[PET-OMAD-S (machine-learned potential)] SnSi₅ [P3m1, #156]: lowest ω_opt(Γ) (< 0 if imaginary) = 57.54 cm^-1
[DFT (PBEsol)] FePt₂Cu [Pmmm, #47], uniaxial strain ∥ [010]: +1%: net spin moment = 0.00 μB/atom
[DFT (PBE)] cubic perovskite LiTaO₃: crystal density = 6.302 g/cm³, average nearest-neighbor distance = 2.145 Å, lattice parameter a = 3.961 Å, average nearest-neighbor distance at the 12-coordinate Li site = 2.801 Å; vs lab value: LiTaO3 (R3c): density 7450 kg/m³ (single crystal, trigonal 3m)
[MACE-MPA-0 (machine-learned potential)] Y₄PO₄Cl [P2/m, #10]: cell volume per atom = 17.1 A^3/atom
[DFT (PBE)] WMoSe4, sheet, +0.8% biaxial strain in its plane: average nearest-neighbor distance = 2.548 Å, thickness between the outermost atoms = 3.330 Å, min. Mo–1NN distance = 2.548 Å, longest center-to-vertex distance in the Mo coordination polyhedron = 2.553 Å
[PET-OMat-S (machine-learned potential)] LuAlO₃ [R3m, #160], -1% (0001) biaxial strain: cell volume per atom = 11.3 A^3/atom
[DFT (PBEsol)] K₄AgAuSbP [Cm, #8]: electron effective mass m* = 0.31 m_0
[DFT (PBE)] TiO₂ [Pnma, #62], +3% (001) biaxial strain: lattice parameter a = 6.157 Å, unit-cell parameter b = 3.885 Å, unit-cell parameter c = 8.630 Å, crystal density = 2.570 g/cm³, average nearest-neighbor distance = 1.863 Å, min. Ti–1NN distance = 1.820 Å; vs lab value: unstrained TiO2 (rutile, P42/mnm): density 4.25 g/cm³ (from X-ray cell)
[PET-OMAD-S (machine-learned potential)] ScIn₃Al₂N₆ [Cm, #8] (remark: without LO-TO splitting): highest Γ-point phonon frequency = 684 cm^-1
[r2SCAN meta-GGA] ordered Ta₀.₅Nb₀.₅O₂ [Pmmm, #47], 3 GPa: lattice parameter a = 2.869 Å, unit-cell parameter b = 6.979 Å, unit-cell parameter c = 6.985 Å, crystal density = 8.023 g/cm³, average nearest-neighbor distance = 1.996 Å, min. O–1NN distance = 1.972 Å
[PBE+U] BaEu2SiO5 [I4/mcm]: formation energy = -3.31 eV atom⁻¹
[optB86b-vdW] ordered NiGe₀.₅Si₀.₅ [P2₁/m, #11]: cell volume per atom = 12.9 A^3/atom
[DFT (PBEsol)] L12 VPt₃: net spin moment = 0.31 μB/atom; vs lab value: saturation moment per atom 0.025 μB (4.2 K, high-field magnetization to 150 kOe)
[SevenNet-0 (machine-learned potential)] Ba2RuSnO6 [P4/mmm] (remark: not the ground state): elastic constant C44 = 72.03 GPa
[MACE-MPA-0 (machine-learned potential)] beta-MgPd3 [Pm-3m]: B_0 = 107 GPa
[r2SCAN meta-GGA] Pb2ZnSSe2 [I-4m2] (remark: without LO-TO splitting): highest Γ-point phonon frequency = 236 cm^-1